Calculated properties

[WC] CaMnAu2 (Fm-3m, No. 225): density of states N(E) averaged over approximately E_F ± 0.2 eV = 0.571 states/eV per atom, Fermi-surface average of v_F = 6.563 10⁵ m/s, near-E_F spin polarization = -36.77 %, maximum local spin moment = 3.939 Bohr magnetons
[LAK] cubic perovskite BaVO3, uniaxially strained by -1.5% along [111]: density of states N(E) averaged over approximately E_F ± 0.2 eV = 0.294 states/eV per atom, near-E_F spin polarization = 99.78 %
[LDA] Cs3Rb3Bi2 (P3m1, No. 156), biaxially strained by +1.6% in the (0001) plane: density of states N(E) averaged over approximately E_F ± 0.2 eV = 0.800 states/eV per atom
[SG4] ZrNiSi (P-62m, No. 189), constrained to the ZrRuSi lattice: density of states N(E) averaged over approximately E_F ± 0.2 eV = 0.492 states/eV per atom
[optB88-vdW] TaRuFeTl (F-43m, No. 216): density of states N(E) averaged over approximately E_F ± 0.2 eV = 0.327 states/eV per atom, Fermi-surface average of v_F = 2.109 10⁵ m/s, Voigt–Reuss–Hill shear modulus = 77.96 GPa, aggregate Young's modulus Y (VRH) = 207.7 GPa, stiffness matrix element C11 = 293.8 GPa, stiffness matrix element C12 = 162.4 GPa
[mBEEF] Ca2FeMoO6 (I4/m, No. 87), constrained to the Sr2FeMoO6 lattice: density of states N(E) averaged over approximately E_F ± 0.2 eV = 0.205 states/eV per atom, near-E_F spin polarization = -100 %, maximum local spin moment = 3.935 Bohr magnetons; vs measured: unstrained Ca2FeMoO6 (P21/c): ordered moment 4 μB (for Fe, neutron diffraction)
[MS-B86bl] Mo3Mg (Pm-3n, No. 223): density of states N(E) averaged over approximately E_F ± 0.2 eV = 0.800 states/eV per atom
[revTPSS] anti-CdI2-type Ti2O (P-3m1, No. 164), +1% [0001] uniaxial strain, lateral dimensions fixed: density of states N(E) averaged over approximately E_F ± 0.2 eV = 0.364 states/eV per atom, Fermi-surface average of v_F = 3.907 10⁵ m/s
[OFR2] FePt2Ga (I4/mmm), -1% uniaxial strain along [001]: density of states N(E) averaged over approximately E_F ± 0.2 eV = 0.440 states/eV per atom, Fermi-surface average of v_F = 4.953 10⁵ m/s, near-E_F spin polarization = -48.34 %, maximum local spin moment = 2.972 Bohr magnetons
[rVV10] WMo2Te6 (C2/m, No. 12): density of states N(E) averaged over approximately E_F ± 0.2 eV = 0.597 states/eV per atom
[LDA] SrCu2O3 (Cmmm, No. 65), uniaxially strained by +1.5% along [001]: density of states N(E) averaged over approximately E_F ± 0.2 eV = 0.305 states/eV per atom
[LDA+SOC] Ni3Bi (I4/mmm): density of states N(E) averaged over approximately E_F ± 0.2 eV = 0.887 states/eV per atom
[rMS-RPBEl] CV2 (P-3m1), +2.4% uniaxial strain along [0001], other dimensions held: density of states N(E) averaged over approximately E_F ± 0.2 eV = 0.408 states/eV per atom, Fermi-surface average of v_F = 2.290 10⁵ m/s
[MS2] Hf2TeSe (P-6m2, No. 187): density of states N(E) averaged over approximately E_F ± 0.2 eV = 0.313 states/eV per atom, Fermi-surface average of v_F = 4.179 10⁵ m/s
[LAK] Sr2Pd4ZnSi3 (P-4m2, No. 115): density of states N(E) averaged over approximately E_F ± 0.2 eV = 0.483 states/eV per atom
[LDA] Fe4Ti3Si (Im-3m): density of states N(E) averaged over approximately E_F ± 0.2 eV = 0.215 states/eV per atom
[PBEsol] CrMnPt6 (P4/mmm, No. 123): density of states N(E) averaged over approximately E_F ± 0.2 eV = 1.132 states/eV per atom, near-E_F spin polarization = 50.41 %, maximum local spin moment = 3.714 Bohr magnetons
[MS0] Pb2FeNbO6 (Fm-3m) (remark: not the ground state): density of states N(E) averaged over approximately E_F ± 0.2 eV = 0.406 states/eV per atom, near-E_F spin polarization = -100 %, maximum local spin moment = 0.839 Bohr magnetons; vs measured: PbFe0.5Nb0.5O3 (alloy, rhombohedral perovskite, R3): ordered moment 2.55 μB (polycrystal, for Fe, 4.2 K, neutron diffraction)
[LDA] Ag2Al (Pmmn, No. 59), biaxially strained by -1% in the (001) plane: density of states N(E) averaged over approximately E_F ± 0.2 eV = 0.306 states/eV per atom, ΔE vs. the undeformed cell = 1.699 meV/atom, direction-averaged in-plane stress σ_ip (positive for tension) = -2.033 GPa
[BEEF-vdW] Rh3Co4Ni (Pm, No. 6): density of states N(E) averaged over approximately E_F ± 0.2 eV = 1.322 states/eV per atom, near-E_F spin polarization = -27.29 %, maximum local spin moment = 1.852 Bohr magnetons
[r2SCAN+SOC] Ti3V2N4 (C2/m, No. 12), under an applied pressure of 4 GPa: density of states N(E) averaged over approximately E_F ± 0.2 eV = 0.266 states/eV per atom
[LDA] TiZr2Se3Te3 (P3m1, No. 156): density of states N(E) averaged over approximately E_F ± 0.2 eV = 0.377 states/eV per atom
[PBEsol] RuSi (P21/c, No. 14): density of states N(E) averaged over approximately E_F ± 0.2 eV = 0.537 states/eV per atom
[v2-sregTM] CoNiW2P4 (P-3m1, No. 164), under an applied pressure of 3 GPa: density of states N(E) averaged over approximately E_F ± 0.2 eV = 0.315 states/eV per atom
[PBEsol] Nb2MnFeIr2Al2 (P-4m2, No. 115), biaxially strained by -0.75% in the (001) plane: density of states N(E) averaged over approximately E_F ± 0.2 eV = 0.279 states/eV per atom, near-E_F spin polarization = 66.05 %, maximum local spin moment = 1.202 Bohr magnetons, ΔE vs. the undeformed cell = 1.768 meV/atom, direction-averaged in-plane stress σ_ip (positive for tension) = -2.468 GPa
[PBEsol] SrPd5Ge2 (Immm), +3.6% biaxial strain in the (001) plane: density of states N(E) averaged over approximately E_F ± 0.2 eV = 0.425 states/eV per atom, ΔE vs. the undeformed cell = 24.59 meV/atom, direction-averaged in-plane stress σ_ip (positive for tension) = 6.189 GPa
[mBEEF] NiWAs2 (P63/mmc, No. 194): density of states N(E) averaged over approximately E_F ± 0.2 eV = 0.292 states/eV per atom
[MS2] NbIrCuAl5 (P3m1, No. 156): density of states N(E) averaged over approximately E_F ± 0.2 eV = 0.460 states/eV per atom
[HSE06] SbP (C2/m, No. 12): density of states N(E) averaged over approximately E_F ± 0.2 eV = 0.172 states/eV per atom, Fermi-surface average of v_F = 13.93 10⁵ m/s
[r2SCAN] InCuSn8 (C222, No. 21), constrained to the CuAuSn8 lattice (remark: doubtful): density of states N(E) averaged over approximately E_F ± 0.2 eV = 0.439 states/eV per atom
[PBEsol] Zr3Fe2Cu (P4/mmm): density of states N(E) averaged over approximately E_F ± 0.2 eV = 0.754 states/eV per atom
[LDA] Co3Pd5 (P4/mmm, No. 123), +3% biaxial strain in (001), no Poisson relaxation: density of states N(E) averaged over approximately E_F ± 0.2 eV = 1.161 states/eV per atom, near-E_F spin polarization = -73.35 %, maximum local spin moment = 1.995 Bohr magnetons, E_MAE (easy axis > 0) = -0.089 meV/atom, K_u = -1.047 MJ/m³, orbital moment of the most magnetic element = 0.105 Bohr magnetons